DFT results

Experimentally, undoped Ta2O5 (phase not stated) has a band gap of 3.9 eV. We ran DFT (PBEsol) on phosphorus at the oxygen position (P_O) (site 1 of 3) in ditantalum pentoxide (Ta2O5) (space group Cmmm, no. 65) (1 of 20 replaced) and found that its theoretical widest gap near the Fermi level is 0.664 eV and its theoretical gap between filled and empty levels is 0.000 eV.
We ran PBE0 on lead scandium tantalum oxide (Pb2ScTaO6) (space group Amm2, no. 38) and found that its theoretical widest gap near the Fermi level is 4.612 eV and its theoretical gap between filled and empty levels is 4.612 eV.
We ran HSE06+D3(BJ) on phosphorus at the carbon position (P_C) (site 6 of 6) in TiSiC2 (space group P3m1, no. 156) (1 of 24 replaced) and found that its theoretical widest gap near the Fermi level is 1.197 eV and its theoretical gap between filled and empty levels is 0.000 eV.
We ran DFT (PBE) on a neutral germanium vacancy (V_Ge) (site 3 of 4) in Ge4STe3 (space group Pm, no. 6) (periodic cell with 32 atoms) and found that its theoretical widest gap near the Fermi level is 0.591 eV and its theoretical gap between filled and empty levels is 0.000 eV.
When carbon at the nitrogen position (C_N) (site 2 of 6) in Ga5AlN6 (space group P3m1, no. 156) (1 of 24 replaced) is calculated with PBE+D3, the theoretical widest gap near the Fermi level is 1.941 eV and the theoretical gap between filled and empty levels is 0.000 eV.
We ran DFT (PBEsol) on germanium at the arsenic position (Ge_As) (site 3 of 4) in AlInGa4As6 (space group Cm, no. 8) (1 of 18 replaced) and found that its theoretical widest gap near the Fermi level is 0.329 eV and its theoretical gap between filled and empty levels is 0.000 eV.
As measured, GaAl3O6 (alloy, R-3c) has a band gap of 7.88 eV (film, XPS energy-loss onset). When Si substituting for Ga in GaAl3O6 (space group R3) (1 in 4) is calculated with r2SCAN meta-GGA, the theoretical widest gap near the Fermi level is 5.427 eV and the theoretical gap between filled and empty levels is 0.000 eV.
We ran DFT (PBE) on a neutral arsenic-on-phosphorus antisite (As_P) (next to 4 Al) in Al7GaP4As4 (space group Pmm2, no. 25) (periodic cell with 32 atoms) (remark: doubtful) and found that its theoretical widest gap near the Fermi level is 1.299 eV.
When a neutral bromine-on-iodine antisite (Br_I) in CsGeBr2I (space group Pm, no. 6) (periodic cell with 30 atoms) is calculated with r2SCAN meta-GGA, the theoretical widest gap near the Fermi level is 0.634 eV and the theoretical gap between filled and empty levels is 0.634 eV.
In experiments on TiHfO4 (orthorhombic, Pbcn), the optical gap is 3.42 eV (film, annealed, indirect allowed transition, XPS Hf:Ti 0.38:0.62, optical absorption). We ran r2SCANh on gallium at the hafnium position (Ga_Hf) in TiHfO4 (space group F-43m, no. 216) (1 of 4 replaced) and found that its theoretical widest gap near the Fermi level is 5.268 eV, its theoretical gap between filled and empty levels is 0.000 eV and its largest spin moment on one atom is 0.141 μB.
We ran DFT-LDA on carbon at the nitrogen position (C_N) (site 3 of 8) in GeSi2N4 (space group Pm, no. 6) (C doping level: 12.5%) and found that its theoretical widest gap near the Fermi level is 2.231 eV and its theoretical gap between filled and empty levels is 0.000 eV.
When a neutral oxygen vacancy (V_O) (site 4 of 6) in MgZn5O6 (space group P3m1, no. 156) (periodic cell with 36 atoms) is calculated with HSE06@PBE, the theoretical widest gap near the Fermi level is 2.001 eV and the theoretical gap between filled and empty levels is 2.001 eV.
Experiment gives undoped AlAs (F-43m) a band gap of 2.17 eV (298 K). We ran DFT (PBEsol) on magnesium at the aluminum position (Mg_Al) in B3 aluminium arsenide (1 of 16 replaced) and found that its theoretical widest gap near the Fermi level is 1.404 eV and its theoretical gap between filled and empty levels is 0.000 eV.
We ran HSE06@PBE on HfZr3O8 (space group Pmm2) and found that its theoretical widest gap near the Fermi level is 6.156 eV and its theoretical gap between filled and empty levels is 6.156 eV.
We ran DFT-LDA on a free-standing 2D crystal of nickelous bromide (NiBr2) and found that its theoretical widest gap near the Fermi level is 0.625 eV and its theoretical gap between filled and empty levels is 0.625 eV.
In experiments on undoped Al4C3 (R-3m), the band gap is 2.3 eV (single crystal, optical absorption). We ran r2SCAN meta-GGA on Zn substituting for Al (site 1 of 2) in rhombohedral Al4C3 (space group R-3m) (1 in 16) and found that its theoretical widest gap near the Fermi level is 1.369 eV and its theoretical gap between filled and empty levels is 0.000 eV.
We ran PBE0 on P substituting for N in NaNO3 (space group R32) (1 in 9) and found that its theoretical widest gap near the Fermi level is 5.603 eV and its theoretical gap between filled and empty levels is 5.603 eV.
We ran r2SCAN+D3(BJ) on Sc2Au2SnGe (space group P-4m2, no. 115) and found that its theoretical widest gap near the Fermi level is 0.299 eV and its theoretical gap between filled and empty levels is 0.299 eV.
In experiments on undoped SiO2 (quartz, P3121), the band gap is 9.0 eV (approximate). We ran WC on a neutral Si vacancy (site 1 of 3) in SiO2 (space group C2) (24-atom cell) and found that its theoretical widest gap near the Fermi level is 3.579 eV and its theoretical gap between filled and empty levels is 0.327 eV.
Experimentally, Cd0.4Zn0.6Te (alloy, zincblende, F-43m) has an optical gap of 1.7 eV (film, direct, thermally evaporated, annealed at 400 C in Ar, UV-VIS-NIR spectroscopy). When Cd2Zn3Te5 (space group I-4m2) is calculated with HSE06+D3(BJ), the theoretical widest gap near the Fermi level is 1.877 eV and the theoretical gap between filled and empty levels is 1.877 eV.
Experimentally, undoped LiGaSe2 (Pna21) has a band gap of 3.34 eV (single crystal, 298 K). When sodium at the lithium position (Na_Li) in lithium gallium diselenide (LiGaSe2) (space group P-4m2, no. 115) (1 of 8 replaced) is calculated with DFT (PBE), the theoretical widest gap near the Fermi level is 1.205 eV and the theoretical gap between filled and empty levels is 1.205 eV.
When Ca2H2ClBr (space group P4mm, no. 99) is calculated with PBE+D3(BJ), the theoretical widest gap near the Fermi level is 3.984 eV and the theoretical gap between filled and empty levels is 3.984 eV.
We ran r2SCAN meta-GGA on a neutral O vacancy in ScAlO3 (space group R3c) (40-atom cell) and found that its theoretical widest gap near the Fermi level is 2.812 eV and its theoretical gap between filled and empty levels is 2.164 eV.
When Sc3In2AlN6 (space group P3m1, no. 156) is calculated with HSE06 hybrid DFT, the theoretical widest gap near the Fermi level is 2.576 eV and the theoretical gap between filled and empty levels is 2.576 eV.
When Cd3S2Se (space group P3m1, no. 156) is calculated with DFT-LDA, the theoretical widest gap near the Fermi level is 0.556 eV and the theoretical gap between filled and empty levels is 0.556 eV.
We ran DFT (PBEsol) on fluorine at the oxygen position (F_O) (site 1 of 2) in Mg2CdO3 (space group Immm, no. 71) (F doping level: 6.67%) and found that its theoretical widest gap near the Fermi level is 1.402 eV and its theoretical gap between filled and empty levels is 0.000 eV.
Measurements on LiCuIn2Se4 (alloy, I-42d) find a band gap of 1.5 eV. We ran DFT (PBE) on LiCuIn2Se4 (space group I-4) and found that its theoretical widest gap near the Fermi level is 0.402 eV and its theoretical gap between filled and empty levels is 0.402 eV.
When a neutral phosphorus-on-arsenic antisite (P_As) (site 4 of 4) in Ga4AlPAs4 (space group Cm, no. 8) (periodic cell with 30 atoms) is calculated with HSE06@PBE, the theoretical widest gap near the Fermi level is 1.673 eV and the theoretical gap between filled and empty levels is 1.673 eV.
In the lab, Ga2AlN3 (alloy, P63mc) shows a band gap of 4.09 eV (film, photoluminescence peak). We ran HSE06@PBE on Ga2AlN3 (space group Cmc21, no. 36) and found that its theoretical widest gap near the Fermi level is 3.986 eV and its theoretical gap between filled and empty levels is 3.986 eV.
When a neutral aluminum vacancy (V_Al) in Al2AsPO8 (space group I-4, no. 82) (periodic cell with 24 atoms) is calculated with HSE06@PBE, the theoretical widest gap near the Fermi level is 3.028 eV, the theoretical gap between filled and empty levels is 1.884 eV, the net spin moment of the cell is 3 μB and the largest spin moment on one atom is 0.452 μB.
When arsenic at the germanium position (As_Ge) (site 3 of 3) in Ge3Si5 (space group Pm, no. 6) (As doping level: 8.33%) is calculated with DFT (PBEsol), the theoretical widest gap near the Fermi level is 0.219 eV and the theoretical gap between filled and empty levels is 0.000 eV.
Measurements on undoped SiC (6H, P63mc) find a band gap of 2.86 eV (298 K, indirect). We ran HSE06@PBE on a neutral C vacancy (site 1 of 3) in 6H-SiC (space group P63mc) (48-atom cell) and found that its theoretical widest gap near the Fermi level is 1.423 eV and its theoretical gap between filled and empty levels is 0.403 eV.